DFT results

γ′-tetrairon nitride (Pm-3m); SevenNet-0 (machine-learned potential); formation energy from the elements: -0.04 eV per atom; vs experiment: formation enthalpy = -2.5 kcal/mol (298 K)
IrAl5 (C2/m); MACE-MPA-0 (machine-learned potential); formation energy from the elements: -0.28 eV per atom
orthorhombic perovskite MgTiO3 (Pnma); DFT-LDA; formation energy from the elements: -3.30 eV per atom; vs experiment: MgTiO3 (R-3): formation enthalpy = -1570 kJ/mol (298 K, Kubaschewski's thermochemical tables)
Nb5P6 (P63/mcm); MACE-MPA-0 (machine-learned potential); formation energy from the elements: -0.65 eV per atom
InSbOF5 (C2/m); DFT (PBE) (remark: doubtful: it includes the strain energy of another functional's geometry); formation energy from the elements: -2.10 eV per atom
Ga2CO (R3m); SevenNet-l3i5 (machine-learned potential); formation energy from the elements: -0.50 eV per atom
HfNbB4 (P6/mmm); DFT (PBEsol); formation energy from the elements: -0.94 eV per atom
In2Ga5AlP8 (P3m1); RPBE (remark: doubtful: it includes the strain energy of another functional's geometry); formation energy from the elements: -0.34 eV per atom
Hf3S4Se2 (P-3m1); PET-OMat-S (machine-learned potential) (remark: doubtful: it includes the strain energy of another functional's geometry); formation energy from the elements: -1.48 eV per atom
Sr5Mn2SbO10 (I4/mmm); PBE+U; formation energy from the elements: -2.59 eV per atom
Co3Pd (Pmmm); DFT (PBE) (remark: doubtful: it includes the strain energy of another functional's geometry); formation energy from the elements: 0.08 eV per atom
Pb3HfTi2O9 (Cmmm); WC (remark: doubtful: it includes the strain energy of another functional's geometry); formation energy from the elements: -2.39 eV per atom
Ti4MoCN4 (R3m); PET-OMat-S (machine-learned potential); formation energy from the elements: -1.37 eV per atom
HgZnSe2 (P2); DFT (PBE) (remark: doubtful: it includes the strain energy of another functional's geometry); formation energy from the elements: -0.32 eV per atom
BiAsS3, freestanding sheet; PBE+D3(BJ) (remark: doubtful: it includes the strain energy of another functional's geometry); formation energy from the elements: -0.21 eV per atom
Sr2SnTiO6 (P4/mmm); DFT (PBE); formation energy from the elements: -2.64 eV per atom
MgHg4SSe4 (Imm2); DFT (PBEsol); formation energy from the elements: -0.41 eV per atom
Fe4RhCo3 (P4/mmm); optB86b-vdW (remark: doubtful: it includes the strain energy of another functional's geometry); formation energy from the elements: 0.00 eV per atom
ScHf2Nb (Pmm2); SevenNet-0 (machine-learned potential) (remark: doubtful: it relaxed to a cell whose proportions differ from the given one's by over 8%); formation energy from the elements: 0.09 eV per atom
Sr5Co5In (P-6m2); DFT (PBE); formation energy from the elements: 0.11 eV per atom
Ba2MgCl6 (P-3m1); DFT (PBE); formation energy from the elements: -2.25 eV per atom
AgSrLaTeO6 (F-43m); DFT (PBE); formation energy from the elements: -1.73 eV per atom
SnSrNb2O6 (P4/mmm); r2SCAN meta-GGA; formation energy from the elements: -2.59 eV per atom
Cu3Cd (Pmmm); DFT (PBEsol); formation energy from the elements: 0.04 eV per atom
Ga2AlPAs2 (Pm); DFT (PBE); formation energy from the elements: -0.42 eV per atom
MgZnGa4N4F4 (F-43m); DFT (PBE); formation energy from the elements: -1.01 eV per atom
Hf3ZrO8 (I-42m); DFT (PBEsol); formation energy from the elements: -3.62 eV per atom
Zn8S5Se3 (P3m1); DFT (PBE); formation energy from the elements: -0.76 eV per atom
lithium indium diselenide (P3m1); SCAN (remark: doubtful: it includes the strain energy of another functional's geometry); formation energy from the elements: -0.93 eV per atom
PdNiSi (P63/mmc); rSCAN (remark: doubtful: it includes the strain energy of another functional's geometry); formation energy from the elements: -0.44 eV per atom
ZrNi4Zn (F-43m); DFT (PBEsol); formation energy from the elements: -0.44 eV per atom
ZrNiSi2 (Pmc21); MACE-MPA-0 (machine-learned potential); formation energy from the elements: -0.44 eV per atom